Computed values

| crystal | symmetry | system | theory | remark | result | lab value |
|---|---|---|---|---|---|---|
| gallium monoarsenide (GaAs) | - | - | DFT (PBEsol) | - | incompressibility 70 GPa | bulk modulus = 75 GPa (cubic) |
| trigonal ordered Sc<sub>0.5</sub>Ga<sub>0.5</sub>N | P3m1, trigonal | - | PBE0 | - | calculated E<sub>g</sub>^dir 4.250 eV | - |
| rock-salt columbium carbide | Fm-3m, cubic | - | DFT (LDA) | - | average volume per atom 10.9 Å^3/atom | volume = 11.16 Å³/atom (diffraction) |
| AgAl5 | P2/m | - | DFT (PBEsol) | - | incompressibility 88 GPa | - |
| tetragonal W<sub>3</sub>Ta | P4<sub>2</sub>/mmc, tetragonal | - | DFT (PBEsol) | - | lowest q = 0 optical phonon frequency ν<sub>opt</sub> (minus sign if imaginary) 102.5 cm-1; ab-plane electron-phonon resistivity at 300 K 26.19 uOhm cm; phonon-limited resistivity along the c axis at 300 K 27.92 uOhm cm; EPC constant λ 0.500; conduction-electron mean free path at 300 K 5.421 nm | - |
| B1 lead monosulfide | - | pressurized to 3 GPa | DFT (LDA) | - | incompressibility 78 GPa | PbS (Fm-3m) at ambient pressure: bulk modulus = 62.2 GPa (300 K) |
| tetragonal ordered Zn<sub>0.5</sub>Cd<sub>0.5</sub>S | P-4m2, tetragonal | - | Stillinger-Weber (force field) | - | average volume per atom 22.2 Å^3/atom | - |
| trigonal W<sub>2</sub>NbCN<sub>2</sub> | P3m1, trigonal | - | DFT (PBEsol) | - | density of states within about 0.2 eV of the Fermi energy 0.319 states/eV per atom; polycrystalline shear modulus in the Voigt-Reuss-Hill approximation 221.7 GPa; Young's modulus (Voigt–Reuss–Hill average) 555.5 GPa; C<sub>11</sub> 666.3 GPa; C<sub>12</sub> 194.9 GPa; C<sub>13</sub> 222.2 GPa | - |
| rhombohedral strontium nitride bromide (Sr<sub>2</sub>NBr) | R-3m, rhombohedral | - | DFT (PBEsol) | - | C<sub>44</sub> 28.42 GPa; ν<sub>VRH</sub> 0.251; longitudinal sound velocity v<sub>l</sub> (polycrystalline) 4.399 km s⁻¹; isotropic aggregate V<sub>S</sub> 2.536 km s⁻¹; Θ<sub>D</sub> (elastic) 291.1 K | - |
| NaCl-type calcium monotelluride | - | - | DFT (LDA) | - | average volume per atom 29.9 Å^3/atom | volume = 31.93 Å³/atom (diffraction) |
| indium monophosphide (InP) | - | - | rSCAN | - | CBM effective mass 0.07 m0 | electron mass = 0.077 m_e (zincblende, 300 K) |
| NiAs-type NiTe | P63/mmc | - | DFT (PBEsol) | without LO-TO splitting | highest phonon wavenumber at q = 0 (without LO–TO splitting) 214 cm-1 | - |
| AlB2-type yttrium diboride | - | ε_[11-20] = -1%, uniaxial | DFT (r2SCAN) | - | average volume per atom 12.1 Å^3/atom | unstrained YB2 (P6/mmm): volume = 12.12 Å³/atom (diffraction) |
| cubic zirconium trialuminide | - | - | DFT (PBEsol) | - | EPC constant λ 0.374; conduction-electron mean free path at 300 K 10.67 nm | - |
| NiSi2 | Fm-3m | +1.5% shear strain between [001] and [110] | DFT (PBEsol) | - | density of states within about 0.2 eV of the Fermi energy 0.297 states/eV per atom; mean carrier speed at the Fermi energy 6.487 10⁵ m/s; direction-averaged Drude plasma frequency 5.511 eV; product of resistivity and electron mean free path, averaged over directions 13.01 10⁻¹⁶ Ω m²; energy relative to the unstrained structure 0.674 meV atom⁻¹; shear stress 1.143 GPa | unstrained NiSi2 (Fm-3m): plasma energy = 4.6 eV (Drude fit to optical constants) |
| zinc-blende ZnS | F-43m | -0.8% biaxial strain in the (001) plane | DFT (PBEsol) | - | longitudinal sound velocity v<sub>l</sub> (polycrystalline) 5.490 km s⁻¹; isotropic aggregate V<sub>S</sub> 2.846 km s⁻¹; Θ<sub>D</sub> (elastic) 355.3 K | unstrained ZnS (sphalerite, F-43m): longitudinal speed of sound = 5.36 km/s, transverse speed of sound = 2.56 km/s (mean value for mineral); unstrained ZnS (zincblende, F-43m): Debye temperature = 315 K |